DFT results

Zr3AlGe2Si3 in Cmcm, (131) surface by r2SCAN meta-GGA => specific surface energy 1.64 J m-2
KBaAlMoO6 in F-43m, (100) surface by r2SCAN meta-GGA (remark: may be polar) => specific surface energy 1.06 J m-2
ZrAs in Cmcm, (010) surface plane by r2SCAN meta-GGA => work function φ 3.92 eV
Ag5Fe4Ga3Se12 in I-4, pH: 7 by a Pourbaix diagram (r2SCAN, with tabulated energies of ions and oxides) => Pourbaix decomposition energy at pH 7 and −0.8 V 0.620 eV per atom, fraction of non-O, non-H atoms dissolved or released as gas at pH 7 and −0.8 V 50 %, volume of O-bearing solid corrosion products normalized to the volume of material consumed (pH 7, −0.8 V) 0.00
Mn4Al5Si3 in Cm by r2SCAN meta-GGA => net magnetic moment μ 0.00 μ_B/atom
(N2)(N2O4) in P21/c by r2SCAN+rVV10 => D_calc 1.72 g/cm3, decomposition energy (negative if stable) 15 meV atom⁻¹, atomisation energy per atom 3.99 eV per atom [expt.: (N2)(N2O4) (solid, P21/c): density 1.556 g/cm³ (78 K)]
LaMgSiPS6 in R3 by r2SCAN meta-GGA => bulk elastic modulus 18 GPa
LuY2CuO6 in P-1 by HSE06 hybrid DFT => calculated electronic band gap 2.05 eV